Computed values

1. cubic Cu2O (space group Pn-3m), biaxially strained by +1.2% in the (001) plane: PET-OMAD-S (machine-learned potential) E_strain 0.033 meV/atom, average of the two in-plane principal stresses (tension taken as positive) 0.019 GPa
2. monoclinic Hg2ZnTe3 (space group C2), (001) plane strained biaxially by +2%, remaining dimensions unchanged: GLLB-SC effective mass of electrons 0.32 m_0
3. monoclinic ZrO2 (space group P21/c), applied [010]–[001] shear of +3.6%: HSE06@PBE calculated bandgap 5.58 eV; vs measured: unstrained ZrO2 (P21/c): band gap 5.5 eV
4. SrCaPt3O8 (space group R3m), -0.8% uniaxial strain along [11-20]: HSE06@PBE (remark: doubtful: the k-points may have missed a band edge, or a crossing of bands) calculated bandgap 2.52 eV
5. cubic WO3 (space group Pm-3m), (001) plane strained biaxially by +2.4%, remaining dimensions unchanged: r²SCAN frequency of the lowest Γ-point optical mode (negative values denote imaginary frequencies) -383.6 cm-1
6. monoclinic TiIr3O8 (space group P2/m), uniaxial strain ∥ [001]: +2%: SevenNet-0 (machine-learned potential) E_strain 1.038 meV/atom, axial stress under uniaxial loading (tensile positive) 1.521 GPa
7. orthorhombic NbHg (space group Pmma): PBE average volume per atom 19.5 Å³/atom
8. cubic PbHfO3 (space group Pm-3m), relaxed from Pm-3m: PBE formation energy from the elements -2.47 eV per atom